Within PBE, CdS [P6_3mc, no. 186] (0.5 GPa) (remark: doubtful) is found to have a mean electronic relative permittivity of 6.252 and a long-wavelength refractive index (mean over directions) of 2.501. Experiment gives CdS (phase not stated) at ambient pressure a refractive index of 2.5 (average over directions). Experiment gives CdS (wurtzite, P63mc) at ambient pressure an electronic permittivity of 5.2 (averaged). Within PBEsol, InAl5Sb6 [P3m1] (remark: doubtful) is found to have a mean electronic relative permittivity of 12.52 and a long-wavelength refractive index (mean over directions) of 3.538. Within PBEsol, ordered In0.5Ga0.25Al0.25N [I-4, no. 82] ((001) biaxial strain, ε = -1.5%) (remark: doubtful) is found to have a mean electronic relative permittivity of 6.750 and a long-wavelength refractive index (mean over directions) of 2.598. ordered In0.25Ga0.75Se0.25S0.75 [P3m1, no. 156] (under uniaxial strain of -2% in the [0001] direction) was studied in PBE+D3(BJ) (remark: doubtful), where its mean electronic relative permittivity equals 7.256. Within PBEsol, periclase (MgO) is found to have a mean electronic relative permittivity of 3.244, a long-wavelength refractive index (mean over directions) of 1.801 and a birefringence (extraordinary less ordinary index) of 0.000. In experiments on it, the electronic permittivity is 2.95 (NaCl type, infrared reflectivity oscillator fit) and the refractive index is 1.736 (mean index). ZrO2 [Pbcn] was studied in PBEsol, where its mean electronic relative permittivity equals 5.165 and its long-wavelength refractive index (mean over directions) equals 2.273. When ZrO2 (cubic, Fm-3m) is measured, the refractive index is 2.2536 (at 361.051 nm, 298 K, yttria-stabilised cubic zirconia). When ZrO2 (phase not stated) is measured, the electronic permittivity is 4.8 (refractive index squared). Within LDA, CuAu-ordered Ga0.5Al0.5As [P-4m2, no. 115] (under uniaxial strain of -1% in the [001] direction) (remark: doubtful) is found to have a mean electronic relative permittivity of 11.44. rock-salt MgSe [Fm-3m] was studied in LDA, where its mean electronic relative permittivity equals 6.641, its long-wavelength refractive index (mean over directions) equals 2.577 and its birefringence (extraordinary less ordinary index) equals 0.000. Experiment gives it an electronic permittivity of 5.9 (rock salt) and a refractive index of 2.44 (rock salt, at 589 nm). Within PBE, ordered In0.5Al0.5N [P3m1, no. 156] (remark: doubtful) is found to have a mean electronic relative permittivity of 6.587. KAlF4 [I-4m2, no. 119] (under +4.5% shear between [100] and [001]) was studied in PBE, where its mean electronic relative permittivity equals 1.820. CdCl2 [R-3m, no. 166] was studied in LDA, where its mean electronic relative permittivity equals 3.658, its long-wavelength refractive index (mean over directions) equals 1.913 and its birefringence (extraordinary less ordinary index) equals -0.178. Experiment gives it a refractive index of 1.85 (at 589 nm, middle principal value). Within LDA, BAl3P2As2 [P3m1, no. 156] (remark: doubtful) is found to have a mean electronic relative permittivity of 10.07 and a long-wavelength refractive index (mean over directions) of 3.173. Within PBEsol, cubic K2SiF6 [Fm-3m, no. 225] ((001) biaxial strain, ε = +3%) is found to have a mean electronic relative permittivity of 1.832, a long-wavelength refractive index (mean over directions) of 1.353 and a birefringence (extraordinary less ordinary index) of -0.003. In the lab, unstrained K2SiF6 (hieratite, Fm-3m) shows a refractive index of 1.34 (at 589 nm). PbGe2C3 [P3m1, no. 156] was studied in PBEsol (remark: doubtful), where its mean electronic relative permittivity equals 10.63 and its long-wavelength refractive index (mean over directions) equals 3.261. Within PBEsol, chalcopyrite MgSiP2 (under uniaxial strain of -0.8% in the [001] direction) (remark: doubtful) is found to have a mean electronic relative permittivity of 8.874 and a long-wavelength refractive index (mean over directions) of 2.979. Experiment gives unstrained MgSiP2 (I-42d) an electronic permittivity of 7.622 (single crystal, along c, ellipsometry). Within PBEsol, Li3As [P6_3/mmc, no. 194] (at the lattice parameters of Li3Sb) (remark: doubtful) is found to have a mean electronic relative permittivity of 8.110. Ba2ScTaO6 [P4/mmm] was studied in PBEsol (remark: doubtful), where its mean electronic relative permittivity equals 5.168 and its long-wavelength refractive index (mean over directions) equals 2.273. Within PBE+D3(BJ), SnPt2S6 [P-31m, no. 162] ((0001) biaxial strain, ε = -2%) (remark: doubtful) is found to have a mean electronic relative permittivity of 10.41 and a long-wavelength refractive index (mean over directions) of 3.227. CsCuSe2 [Cmcm, no. 63] was studied in PBEsol (remark: doubtful), where its mean electronic relative permittivity equals 6.918 and its long-wavelength refractive index (mean over directions) equals 2.630. Within PBE, rock-salt LiCl [Fm-3m] is found to have a mean electronic relative permittivity of 2.948, a long-wavelength refractive index (mean over directions) of 1.717 and a birefringence (extraordinary less ordinary index) of 0.000. As measured, it has an electronic permittivity of 2.78 and a refractive index of 1.662 (at 589.3 nm, immersion method). B3 AlSb was studied in PBE (remark: doubtful), where its mean electronic relative permittivity equals 12.08 and its long-wavelength refractive index (mean over directions) equals 3.476. When AlSb (F-43m) is measured, the electronic permittivity is 10.2 (optical dielectric constant) and the refractive index is 3.4 (zincblende, 300 K). rock-salt CsBr [Fm-3m, no. 225] (2 GPa) was studied in PBEsol, where its mean electronic relative permittivity equals 2.857. In the lab, CsBr (Pm-3m) at ambient pressure shows an electronic permittivity of 2.78. spinel Y2CdS4 was studied in PBEsol (remark: doubtful), where its mean electronic relative permittivity equals 6.450 and its long-wavelength refractive index (mean over directions) equals 2.540. monoclinic Na2CO3 was studied in PBE, where its mean electronic relative permittivity equals 2.325 and its long-wavelength refractive index (mean over directions) equals 1.525. In experiments on Na2CO3 (C2/m), the refractive index is 1.5 (powder).